Computed values

At the r²SCANh level, monoclinic CuF2 shows a unit-cell parameter a of 3.320 Å, a lattice constant b of 4.522 Å, a length of lattice vector c of 5.304 Å and a unit-cell angle β of 120.88 deg. Experimentally, it has a = 3.302, b = 4.56, c = 5.352 Å (295 K, powder X-ray diffraction, on the paper's own axes). According to vdW-DF3-opt2, hexagonal P4O10 (space group R3c) has a unit-cell parameter a of 10.009 Å and a length of lattice vector c of 13.490 Å. Experiment gives it a = 10.2, c = 13.5 Å (diffraction). According to r²SCAN+D3, Mn3Ta2O8 (space group I4_1/a) (remark: D3 may have made this false) has a unit-cell parameter a of 11.187 Å and a length of lattice vector c of 9.768 Å. Experiment gives Mn3Ta2O8 (I41/a) a = 11.273 Å (tetragonal anion-deficient fluorite-related, 300 K, powder neutron diffraction). At the PBEsol level, HoCoO3 (space group Pnma) shows a unit-cell parameter a of 5.434 Å, a lattice constant b of 7.275 Å and a length of lattice vector c of 5.041 Å. Experimentally, it has a = 5.416, b = 7.375, c = 5.144 Å (diffraction, on the paper's own axes). At the r²SCAN+rVV10 level, BaDy2CuO5 (space group Pnma) shows a unit-cell parameter a of 12.107 Å, a lattice constant b of 5.637 Å and a length of lattice vector c of 7.097 Å. As measured, BaDy2CuO5 (Pnma) has a = 12.206, b = 5.673, c = 7.136 Å (diffraction, on the paper's own axes). According to optB88-vdW, antifluorite K2Se has a unit-cell parameter a of 7.640 Å. Measurements on K2Se (Fm-3m) find a = 7.692 Å (antifluorite). At the rev-vdW-DF2 level, Ni3S4 (space group Fd-3m) shows a unit-cell parameter a of 9.409 Å. Experiment gives it a = 9.48 Å. At the optB86b-vdW level, monazite-(Nd) (NdPO4) shows a unit-cell parameter a of 6.416 Å, a lattice constant b of 6.982 Å, a length of lattice vector c of 8.156 Å and a unit-cell angle β of 126.27 deg. Experiment gives it b = 6.95 Å (diffraction, on the paper's own axes). According to vdW-DF-cx, RbSn2Br5 (space group I4/mcm) has a unit-cell parameter a of 8.271 Å and a length of lattice vector c of 14.600 Å. Experimentally, it has a = 8.433, c = 14.735 Å (tetragonal, (NH4)Pb2Br5 type, 295 K, neutron powder diffraction). At the r²SCAN0 level, CaMg2Bi2 (space group P-3m1) shows a unit-cell parameter a of 4.731 Å and a length of lattice vector c of 7.694 Å. In the lab, it shows a = 4.724, c = 7.651 Å (173 K, diffraction). At the BLYP level, K3Ta2AsS11 (space group Cc) (remark: it relaxed far from the starting structure) shows a unit-cell parameter a of 15.066 Å, a lattice constant b of 13.433 Å, a length of lattice vector c of 10.017 Å and a unit-cell angle β of 98.58 deg. At the rev-vdW-DF2 level, hP12-WB2 (space group P63/mmc) shows a unit-cell parameter a of 3.010 Å and a length of lattice vector c of 14.046 Å. When it is measured, a = 2.981 Å (powder, 300 K, X-ray diffraction). At the PBE+D3 level, FeSi-type RuGe shows a unit-cell parameter a of 4.838 Å. In experiments on it, a = 4.85 Å (cubic). At the HSE06 level, cubic NiO shows a unit-cell parameter a of 4.175 Å. When NiO (Fm-3m) is measured, a = 4.18 Å (NaCl type, phase in directionally solidified NiO-Gd2O3 eutectic, X-ray diffraction). According to PBE+D3, Pd2Al (space group Pnma) has a unit-cell parameter a of 5.388 Å, a lattice constant b of 4.061 Å and a length of lattice vector c of 7.757 Å. At the HSE06+D3 level, KAg11V4O16 (space group Pbca) shows a unit-cell parameter a of 10.435 Å, a lattice constant b of 16.382 Å and a length of lattice vector c of 10.561 Å. According to PBE0, 1T-FeI2 has a unit-cell parameter a of 4.082 Å and a length of lattice vector c of 7.555 Å. In experiments on FeI2 (P-3m1), a = 4.05, c = 6.752 Å (trigonal layered CdI2-type, 300 K, powder X-ray diffraction). At the RPBE level, TiBr4 (space group Pa-3) (remark: it relaxed far from the starting structure) shows a unit-cell parameter a of 13.503 Å. In experiments on it, a = 11.27 Å (D1_1 (SnI4 type), diffraction). At the r²SCAN0 level, orthorhombic Ag2CrO4 shows a unit-cell parameter a of 10.106 Å, a lattice constant b of 6.960 Å and a length of lattice vector c of 5.529 Å. In the lab, it shows a = 10.065, b = 7.013, c = 5.538 Å (powder X-ray diffraction, on the paper's own axes). According to PBEsol, LuCd4O(BO3)3 (space group Cm) has a unit-cell parameter a of 7.894 Å, a lattice constant b of 15.669 Å, a length of lattice vector c of 3.435 Å and a unit-cell angle β of 99.62 deg. At the MS2 level, Pb2VO2(SeO3)2Cl (space group P2_1) shows a unit-cell parameter a of 8.404 Å, a lattice constant b of 5.282 Å, a length of lattice vector c of 10.762 Å and a unit-cell angle β of 112.23 deg. Experiment gives it a = 8.333, b = 5.317, c = 10.71 Å (single crystal, 293 K, single-crystal X-ray diffraction, on the paper's own axes). At the PBE0 level, anti-CdCl2-type Y2C shows a unit-cell parameter a of 3.631 Å and a length of lattice vector c of 18.157 Å. In the lab, it shows a = 3.617, c = 17.96 Å (anti-CdCl2 type). At the HSE06 level, cubic Laves phase LaIr2 shows a unit-cell parameter a of 7.666 Å. Experiment gives it a = 7.688 Å (C15 Cu2Mg type). At the revTPSS level, KIn(TeO3)2 (space group Pnma) shows a unit-cell parameter a of 13.301 Å, a lattice constant b of 5.884 Å and a length of lattice vector c of 8.305 Å. In the lab, it shows a = 13.304, b = 5.834, c = 8.251 Å (298 K, diffraction, on the paper's own axes). At the PBE+D3 level, CaBi2 (space group Cmcm) shows a unit-cell parameter a of 4.703 Å, a lattice constant b of 16.764 Å and a length of lattice vector c of 4.529 Å. As measured, it has a = 4.697, b = 17.069, c = 4.613 Å (diffraction, on the paper's own axes). According to rev-vdW-DF2, beta-NaFeO2-type LiInS2 has a unit-cell parameter a of 6.930 Å, a lattice constant b of 8.063 Å and a length of lattice vector c of 6.535 Å. When LiInS2 (Pna21) is measured, a = 6.887, b = 8.05, c = 6.474 Å (diffraction, on the paper's own axes). According to r²SCAN+rVV10, covellite CuS has a unit-cell parameter a of 3.756 Å and a length of lattice vector c of 16.255 Å. In the lab, it shows a = 3.808, c = 16.463 Å (hexagonal). At the HSE06+D3 level, B33 ZrNi shows a unit-cell parameter a of 3.166 Å, a lattice constant b of 9.869 Å and a length of lattice vector c of 4.013 Å. In experiments on ZrNi (Cmcm), a = 3.268, b = 9.937, c = 4.101 Å (diffraction, on the paper's own axes). At the HSEsol level, MnPt (space group P4/mmm) shows a unit-cell parameter a of 2.842 Å and a length of lattice vector c of 3.624 Å. Experiment gives it a = 2.827, c = 3.669 Å (diffraction). According to MS2, ScCo2 (space group Fd-3m) has a unit-cell parameter a of 6.857 Å. Experiment gives it a = 6.921 Å (C15 Cu2Mg type). At the r²SCAN level, forsterite (Mg2SiO4) (space group Pnma) shows a unit-cell parameter a of 10.164 Å, a lattice constant b of 5.963 Å and a length of lattice vector c of 4.746 Å. In the lab, it shows a = 10.208, b = 5.985, c = 4.753 Å (295 K, diffraction, on the paper's own axes). According to rVV10, antiferroelectric orthorhombic PbHfO3 has a unit-cell parameter a of 5.906 Å, a lattice constant b of 11.853 Å and a length of lattice vector c of 8.278 Å. Measurements on it find a = 5.856, b = 11.729, c = 8.212 Å (100 K, diffraction, on the paper's own axes).